Simulation summary

compound & symmetry & case & functional & remark & result & observed \\
\hline
CaIn & #221 & - & r2SCAN & - & Voigt-Reuss-Hill Poisson ratio ν_VRH 0.240; polycrystalline longitudinal elastic wave velocity v_l 3.949 km/s; transverse sound velocity v_t of the polycrystalline aggregate 2.311 km/s; Debye temperature from elastic constants 250.0 K & - \\
Ag3In3SnSb & #25 & - & PET-OMAD-S (machine-learned potential) & - & formation enthalpy 0.1 eV/atom & - \\
NaLiNi2O4 & #12 & +1% biaxial strain in the (001) plane & PBE & doubtful & density of states N(E) averaged over approximately E_F ± 0.2 eV 0.187 states/eV per atom; spin polarisation near the Fermi level 97.73 % & - \\
B2 TlBr & - & - & PBEsol & - & volume per atom 30 Å³/atom & volume = 31.52 Å³/atom (diffraction) \\
GeSSe & P3m1 & - & LDA & without LO-TO splitting & maximum zone-center phonon frequency (no LO-TO splitting) 356 cm-1 & - \\
PbGe2SiO8 & #3 & - & PBE & - & ρ_calc 6.877 g/cc; mean distance to the closest neighbouring atom 1.854 Å; length of lattice vector a 4.535 Å; length of lattice vector b 5.501 Å; unit-cell parameter c 4.932 Å; β (conventional cell) 93.63 ° & - \\
AlSbFe2O6 & #146 & - & PET-OMat-S (machine-learned potential) & without LO-TO splitting & maximum zone-center phonon frequency (no LO-TO splitting) 684 cm-1 & - \\
MnPdCo2 & P4mm & +0.75% uniaxial strain along [001] & PBE & - & volume per atom 13 Å³/atom & - \\
HgBa2Ca2Cu3O8 & #123 & -1.5% biaxial strain in the (100) plane & PBE & - & density of states N(E) averaged over approximately E_F ± 0.4 eV 0.152 states/eV per atom & - \\
HfZrO4 & #115 & - & SCAN & doubtful & hole effective mass (harmonic mean over directions) 1.481 m_0 & - \\
HfTa2CN2 & P3m1 & - & r2SCAN & - & formation enthalpy -1.2 eV/atom & - \\
HfZrSiO6 & #156 & on the lattice of HfZrTiO6 & PBEsol & - & mean distance to the closest neighbouring atom 2.025 Å; Si-site bond length averaged over the 8 nearest neighbours 2.033 Å & - \\